Simulation summary

Formula, Symmetry, Case, Functional, Remark, Result, experiment
AsSe, P21/c, -, r2SCAN+D3(BJ), -, length of lattice vector a 6.748 Å; lattice parameter b 13.85 Å; length of lattice vector c 10.01 Å; ρ_calc 4.769 g/cm^3; mean distance to the closest neighbouring atom 2.386 Å; angle between the a and c axes of the conventional cell 113.6 deg, "a = 6.73 Å (single crystal, single-crystal X-ray diffraction, on the paper's own axes), density 4.811 g/cm³ (monoclinic)"
ScPb2TaO6, P4/mbm, -, AM05, doubtful, electron effective mass 0.43 m0, -
RbNaPb2P2, P3m1, -, DFT (LDA), -, hole conductivity effective mass (directional harmonic mean) 0.384 m0, -
C18H18Br2N2O2, P-1, -, r2SCAN+D3(BJ), -, maximum first-shell Br–neighbour separation r_max 1.904 Å, -
Pt2PdNi3, P3m1, -, EAM (force field), -, atomic volume 13.1 A^3/atom, -
Ba3ZnAs2O, P4/mmm, -, DFT (r2SCAN), -, enthalpy of formation -1.44 eV/atom, -
Mn2HfTeO8, Cmmm, ISPIN = 1, DFT (PBEsol), -, calculated energy gap 0.00 eV, -
VMnCoNi, Pmmm, -, DFT (LDA), doubtful, MAE per atom (> 0 for easy axis) -0.013 meV per atom; magnetocrystalline anisotropy constant K (K > 0 for an easy axis) -0.197 MJ/m³, -
CoMoIrRh, Pmmm, -, OFR2, -, atomic volume 13.2 A^3/atom, -
Lu2Br5, P21/m, "+3% strain along [010], no Poisson relaxation", HSE06+D3(BJ), "doubtful: the average over energy may be far from the value at the Fermi level itself, and can even change the other way", DOS within ~0.4 eV of EF 0.354 states/eV per atom, -
ordered Sr0.2Ca0.8O, C2/m, -, DFT (PBEsol), -, atomic volume 14.3 A^3/atom, -
C8H6N2O2Se4, P-1, under biaxial strain of -0.8% in the (100) plane, r2SCAN+D3(BJ), -, calculated energy gap 0.85 eV, -
U3Sb4, I-43d, -, PBEsol+SOC, -, magnetization M 0.74 μB per atom, saturation moment per atom 0.686 μB (Th3P4 type)
TaAsS, P4/nmm, -, rMS-RPBEl, -, calculated energy gap 0.00 eV, -
Si3As4, P-43m, -, DFT (PBEsol), -, G_VRH 41.22 GPa; VRH-averaged elastic modulus E 101.8 GPa; elastic tensor component C11 103.9 GPa; elastic tensor component C12 44.37 GPa; elastic tensor component C44 51.28 GPa, -
In2O3, Pnma, -, DFT (r2SCAN), -, calculated minimum vertical band gap 0.904 eV, "In2O3 (cubic bixbyite, Ia-3): optical gap 3.75 eV"